Simulation summary

Within DFT-r2SCAN, orthorhombic RbY₄Ge₅ in Cmcm is found to have a computed band gap of 0.0 eV.
Within DFT-HSE06, rhombohedral CaMn(BO₃)₂ in R3̄c is found to have a computed band gap of 3.9 eV.
Within DD-RSH-CAM with spin-orbit coupling, monoclinic Rb₄Sr₂ZrNbO₇N in Pc is found to have a computed band gap of 6.0 eV.
monoclinic TiNb₄S₄ in Cm was studied in DFT-r2SCAN, where its computed band gap equals 0.0 eV.
orthorhombic Y₂RuIr in Pmma was studied in DFT-r2SCAN, where its computed band gap equals 0.0 eV.
OsSi2 in Cmce was studied in DFT-HSE06, where its computed band gap equals 1.4 eV. In the lab, OsSi2 (Cmce) shows a band gap of 1.4 eV (approximate, from intrinsic conduction, high-temperature resistivity).
LiCuCdSiSe4 in I-4 was studied in r²SCAN+rVV10, where its computed band gap equals 1.6 eV.
Within DD-RSH-CAM with spin-orbit coupling, cubic Ag₃SO₄ in Fm3̄m is found to have a computed band gap of 4.5 eV.
CuAu-ordered CuInS₂ in P4̄m2 was studied in DFT-r2SCAN, where its computed band gap equals 0.3 eV. Measurements on CuInS2 (I-42d) find a band gap of 1.5 eV (optical absorption and thermoreflectance).
Within DFT-r2SCAN, monoclinic Ir₃Si₅ in P2₁/c is found to have a computed band gap of 1.1 eV. As measured, it has a band gap of 1.2 eV (monoclinic, 300 K, indirect).
Within DFT-HSE06, tetragonal Ag₂S in P4₃2₁2 is found to have a computed band gap of 0.4 eV. Experimentally, Ag2S (P21/c) has a band gap of 0.9 eV (300 K).
Within DFT-r2SCAN, ZnGaON in Pmn21 is found to have a computed band gap of 1.8 eV.
Within DFT-r2SCAN, PbBe2(PO4)2 in P21/c is found to have a computed band gap of 5.2 eV.
Within DFT-HSE06, hexagonal ordered Hf₀.₇₅Zr₀.₂₅N in P6₃/mmc is found to have a computed band gap of 0.0 eV.
orthorhombic Rb₂Zn₂ThSeS₄ in Cmcm was studied in DFT-r2SCAN, where its computed band gap equals 1.6 eV.
Within r²SCAN0, PbMoO4 in I41/amd is found to have a computed band gap of 5.0 eV.
Within DFT-r2SCAN, trigonal ordered Ge₀.₂₅Si₀.₇₅O₂ in P3₂21 is found to have a computed band gap of 5.7 eV.
tetragonal Sc₄Co₂GaGe in P4/mmm was studied in DFT-r2SCAN, where its computed band gap equals 0.0 eV.
AlSiSe in R-3m was studied in r²SCAN+rVV10, where its computed band gap equals 1.4 eV.
rhombohedral PtRuP₈F₂₄ in R3m was studied in G0W0 with spin-orbit coupling, where its computed band gap equals 3.7 eV.
tetragonal RbScTe₂ in I4/mcm was studied in DFT-HSE06, where its computed band gap equals 2.2 eV.
orthorhombic ScMnB₂ in Pnma was studied in DFT-r2SCAN, where its computed band gap equals 0.0 eV.
Within HSE06+D3, α-PbO in P4/nmm is found to have a computed band gap of 1.8 eV. In the lab, it shows a band gap of 1.9 eV (litharge (α, tetragonal)).
Within PBE0, Y5AlTiSi5O21 in P1 is found to have a computed band gap of 6.6 eV.
triclinic Li₂Y₁₄IrO₁₄I₇Br₁₂ in P1̄ was studied in DFT-r2SCAN, where its computed band gap equals 1.5 eV.
hexagonal Na₂TaNbSe₂S₂ in P6̄m2 was studied in DFT-HSE06, where its computed band gap equals 0.7 eV.
Within DD-r²SCANH with spin-orbit coupling, monoclinic OsIrSiP₇ in P2₁ is found to have a computed band gap of 1.8 eV.
Ta14W14O76Te in R3 was studied in r²SCAN+rVV10, where its computed band gap equals 1.8 eV.
Within DFT-HSE06, rhombohedral Gd₂V₂O₂Se₃ in R3̄m is found to have a computed band gap of 2.6 eV.
monoclinic In₂(O₂)F₄ in C2/m was studied in DFT-HSE06, where its computed band gap equals 3.7 eV.
tetragonal Ca₃Ga₂Hf₂SiO₁₂ in I4₁/acd was studied in DFT-r2SCAN, where its computed band gap equals 4.6 eV.
Within DD-r²SCANH with spin-orbit coupling, tetragonal ZnBeSiO₄ in I4̄ is found to have a computed band gap of 8.1 eV.